Computed values

## K4Si2As3P (Cm)
GGA-PBEsol results
hole mass (harmonic mean over directions): 0.837 m_e
shear modulus (Hill average): 11.59 GPa
Young's modulus (Hill average): 29.96 GPa
highest zone-centre vibration of the computed cell: 456.6 cm⁻¹
energy of mixing from K2SiP2 and K2SiAs2 in the Ibam structure: 1.356 meV/atom
Poisson's ratio (Hill average): 0.292

## ZrTiO$_4$ (Pmc2$_1$, #26)
r²SCAN results
onset of strong absorption (10 per μm): 3.716 eV
reflectance at 589 nm: 16.28 %
refractive index at 589 nm: 2.353
extinction coefficient at 589 nm: 0.000
refractive index at 193 nm: 2.448
experiment: ZrTiO4 (Pbcn): refractive index 2.2 (film, at 500 nm)

## TaPd$_7$ (C2/m, #12), Li atom occupying a Pd lattice site (LiPd) (next to 8 Pd and 4 Ta), 1 in 28
r²SCAN results
lattice constant a: 5.608 Å
lattice constant b: 5.607 Å
lattice constant c: 8.144 Å
mean distance from the doped site to its 12 nearest neighbours: 2.712 Å
change in volume per atom: -0.402 %

## Sc5Cu4Al, (101) film, about 13 Å thick ({510} on the underlying cubic axes), with Au for the outermost Cu
GAM results
density of states within about 0.2 eV of the Fermi level: 0.991 states/eV per atom
spin polarisation near the Fermi level: 2.16 %
largest spin moment on one atom: 0.145 μB

## Sr$_4$SbBr$_5$(010) slab (C2/m, #12), 9.2 Å film
HISS results
ionization potential: 4.22 eV

## YCuO$_3$(010) slab (Pbcm, #57), 18.2 Å film
SCAN+rVV10 results
remark: doubtful: it includes the strain energy of another functional's geometry
surface energy: 1.37 J/m²

## InBiO$_2$(10-10) slab (R-3m, #166), 8.7 Å film
HISS results
density of states within about 0.2 eV of the Fermi level: 0.148 states/eV per atom

## trigonal K$_2$GeF$_6$
SevenNet-0 (machine-learned potential) results
formation energy: -2.73 eV per atom
experiment: formation enthalpy -2603 kJ/mol (at 298 K, by solution calorimetry)

## ZrTi2Al5 (I4/mmm), Si substituting for Al (next to 8 Al and 4 Zr), 1 in 25
vdW-DF-C09 results
density of states within about 0.4 eV of the Fermi level: 0.526 states/eV per atom

## Cr$_2$NbMoN$_4$ (P3m1, #156), C atom occupying a N lattice site (CN) (next to 3 Cr and 3 Nb), 1 in 16
r²SCAN results
substitution energy: 1.17 eV

## Mg$_2$Cd$_3$SSe$_4$(11-20) slab (R3m, #160), 8.4 Å film
r²SCAN results
ionization potential: 6.19 eV

## Mg$_2$Cd$_2$S$_3$Se (Cm, #8)
HSE06 results
mean electron effective mass: 0.21 electron masses

## Nb6WRh (I4/mmm), neutral Nb vacancy (8-fold site), 32-atom cell, from the pure elements
GGA-PBEsol results
formation energy: 3.28 eV

## Ba2ZnAl7 (P-4m2), neutral Al interstitial, 40-atom cell, from the pure elements
HSE06 results
remark: doubtful: it includes the strain energy of another functional's geometry
formation energy: 1.49 eV

## NaPSe$_3$(100) slab (P-1, #2), 11.8 Å film
r²SCAN results
ionization potential: 5.79 eV

## Co$_3$Ag(11-20) slab (P-6m2, #187), 5.2 Å film
GGA-PBEsol results
surface energy: 1.99 J/m²